Computed values

| crystal | symmetry | system | method | calculated E$_{gap}$ [eV] | experiment |
|---|---|---|---|---|---|
| monoclinic SnSi$_{2}$Ge$_{3}$ | C2/m, No. 12 | - | HSEsol | 0.43 | - |
| WC-type ZrSe | P-6m2 | (11-20) surface, 5.3 Å film | HSE06 hybrid DFT | 0.00 | - |
| (100)-oriented orthorhombic ordered PbSe$_{0.5}$Te$_{0.5}$ surface | Pmmn, No. 59 | t$_{film}$ = 4.4 Å | HSE12 | 1.72 | bulk PbSe0.5Te0.5 (alloy, Fm-3m): band gap = 0.3 eV (300 K, optical gap) |
| Pd6Cu2Ge | P-62m | - | HSE06 hybrid DFT | 0.00 | - |
| (111)-oriented cubic UGe$_{3}$ surface | Pm-3m, No. 221 | t$_{film}$ = 7.2 Å | r2SCAN+SOC | 0.00 | bulk UGe3 (Pm-3m): band gap = 0 eV (a metal, no gap) |
| (101)-oriented tetragonal La$_{9}$Ga$_{4}$ surface | I4/m, No. 87 | t$_{film}$ = 14.0 Å | HSE06 hybrid DFT | 0.00 | - |
| orthorhombic Mn$_{2}$FeGe$_{3}$ | Cmmm, No. 65 | - | DFT-LDA | 0.00 | - |
| SrCaGe | F-43m | (110) surface, 7.8 Å film | HSE06 hybrid DFT | 0.19 | - |
| Co2PtNiAl2 | P4mm | (110) surface, 3.9 Å film | DFT (PBEsol) | 0.00 | - |
| (100)-oriented monoclinic Ag$_{7}$Cu$_{2}$ surface | C2/m, No. 12 | t$_{film}$ = 8.6 Å | DFT-LDA | 0.00 | - |
| RbSrCl₃ | P4/mbm, #127 | - | HSE06 hybrid DFT | 6.26 | - |
| Sc4FeIn3 | P4/mmm | - | PBEsol+DMFT | 0.00 | - |